Formula & Space group & Case & Method & Remark & Result & expt. \\
\hline
(11-20)-oriented AsIn$_3$NSb surface & No. 156 & thickness t = 6.3 Å & PBEsol & - & conduction band minimum below the vacuum level 4.6 eV & - \\
6R-TaS2 & R3m & sheet, 3 layers & PBE & - & DOS near E$_F$ (about ±0.2 eV) 0.503 states/eV per atom & - \\
ordered Sn$_{0.375}$Si$_{0.625}$ & No. 156 & - & LDA & - & DOS near E$_F$ (about ±0.4 eV) 0.075 states/eV per atom & - \\
(0001)-oriented hcp Fe surface & - & thickness t = 3.8 Å & LDA & doubtful: it includes the strain energy of another functional's geometry & E$_{surf}$ 3.4 J m⁻² & Fe (Im-3m): mean surface energy 1.95 J/m² (in ultra high vacuum or helium) \\
Au & Im-3m & (111) surface, 5.6 Å film & PBE & - & DOS near E$_F$ (about ±0.2 eV) 0.223 states/eV per atom & - \\
AlBSb$_2$ & No. 160 & zinc dopant on a boron site, 1-in-7 replacement & LDA & - & DOS near E$_F$ (about ±0.4 eV) 0.143 states/eV per atom & - \\
(010)-oriented C54-Si$_2$Ti surface & - & thickness t = 6.1 Å & PBEsol & - & work function φ 4.7 eV & Si2Ti (Fddd): work function 3.95 eV \\
In2PSb & P3m1 & (11-20) surface, 6.7 Å film & PBE & - & ⟨d$_{NN}$⟩ 2.636 angstrom; film thickness (nucleus to nucleus) 5.253 angstrom; minimum atomic pair distance r$_{min}$ 2.534 angstrom & - \\
HgTe & P3221 & - & PBE & - & lattice constant a 4.760 angstrom; lattice constant c 10.43 angstrom; D$_{calc}$ 7.988 g/cc; ⟨d$_{NN}$⟩ 2.731 angstrom; minimum atomic pair distance r$_{min}$ 2.731 angstrom & HgTe (zincblende, F-43m): density 8.12 g/cm³ (calculated from unit cell) \\
Ge3Sn2SiN8 & C2 & - & PBEsol & - & mean separation ⟨d⟩ between silicon and its 4 closest neighbors 1.759 angstrom; mean separation ⟨d⟩ between tin and its 4 closest neighbors 2.038 angstrom & - \\
tetragonal perovskite BaO$_3$Ti & - & neutral oxygen vacancy (2-fold site), relative to the pure elements, supercell of 40 atoms & r2SCAN & doubtful: it includes the strain energy of another functional's geometry & energy of formation 5.7 eV & - \\
IrO$_4$Rh & No. 65 & neutral iridium vacancy, relative to the pure elements, supercell of 24 atoms & PBE & - & energy of formation 4.1 eV & - \\
AsGa$_3$Sb$_2$ & No. 156 & neutral oxygen interstitial, 24-atom supercell under +3% (0001) biaxial strain ({111} of the parent cubic lattice) & LDA & doubtful & DOS near E$_F$ (about ±0.4 eV) 0.055 states/eV per atom & - \\
vacancy-ordered double perovskite Rb2SnBr6 & Fm-3m & - & PBEsol & - & enthalpy of formation -1.4 eV/atom & - \\
HgNa$_2$O$_2$ & - & (110) slab, ~7 Å thick & PBE & - & conduction band minimum below the vacuum level 2.8 eV & - \\
(001)-oriented HfPtSi surface & No. 62 & thickness t = 15.1 Å & PBE & - & work function φ 4.1 eV & - \\
Th4Al7Zn & P2/m & far pair & PBEsol & - & DOS near E$_F$ (about ±0.4 eV) 0.851 states/eV per atom; pair interaction energy (negative = attractive) -0.012 eV & - \\
ordered CuIn$_{0.5}$Ga$_{0.5}$O$_2$ & No. 164 & - & SevenNet-0 (machine-learned potential) & - & volume 13 Å³ per atom & - \\
Cl$_2$CsI & No. 166 & sulfur dopant on an iodine site, 1-in-8 replacement & MS2 & doubtful: it includes the strain energy of another functional's geometry & ΔE$_{sub}$ 2.0 eV & - \\
Ga3AlN4 & P-43m & neutral H interstitial, 32-atom cell, from the pure elements & SevenNet-l3i5 (machine-learned potential) & - & energy of formation 1.6 eV & - \\
MoN$_3$W$_2$ & No. 187 & at a (0001) biaxial strain of +2% & PBEsol & - & DOS near E$_F$ (about ±0.4 eV) 0.541 states/eV per atom & - \\
(110)-oriented AgCdSb surface & No. 216 & thickness t = 4.6 Å & PBE & doubtful: it includes the strain energy of another functional's geometry & E$_{surf}$ 0.4 J m⁻² & - \\
RuO2 & - & (100) film, about 11 Å thick & PBE & - & work function φ 5.7 eV & - \\
MgZrN2 & R-3m & Al substituting for Mg, 1 in 7 & PW91 & - & ΔE$_{sub}$ 0.5 eV & - \\
kyanite (Al2SiO5) & P-1 & neutral Al-on-Si antisite (site 1 of 2), 32-atom cell, from the pure elements & MACE-MPA-0 (machine-learned potential) & - & energy of formation 1.4 eV & - \\
Cl$_6$Cs$_2$Sn & No. 139 & - & LDA & - & average electron effective mass 0.56 m_0 & - \\
(100)-oriented PdSSe surface & No. 29 & thickness t = 8.7 Å & HSE06 & doubtful: the k-points may have missed a band edge, or a crossing of bands & calculated band gap 0.3 eV & bulk PdSSe (alloy, Pbca): band gap 0.65 eV \\
(110)-oriented AgPb surface & No. 221 & thickness t = 10.4 Å & WC & - & DOS near E$_F$ (about ±0.2 eV) 0.511 states/eV per atom & - \\
ordered Si$_{0.5}$Ge$_{2.5}$N$_4$ & No. 6 & - & PBEsol & - & enthalpy of formation -0.3 eV/atom & - \\
CoFe$_2$Pd & No. 63 & - & EAM (force field) & - & arithmetic mean of the Voigt and Reuss shear moduli 58.01 GPa; Young's modulus E in the Hill approximation 157.1 GPa & - \\
(10-10)-oriented C$_3$Hf$_2$Ti surface & No. 164 & thickness t = 5.5 Å & r2SCAN & - & DOS near E$_F$ (about ±0.2 eV) 0.447 states/eV per atom & - \\
beta-Sn3N4 & P63/m & (0001) surface, 8.6 Å film & HSE06 & - & conduction band minimum below the vacuum level 5.4 eV & - \\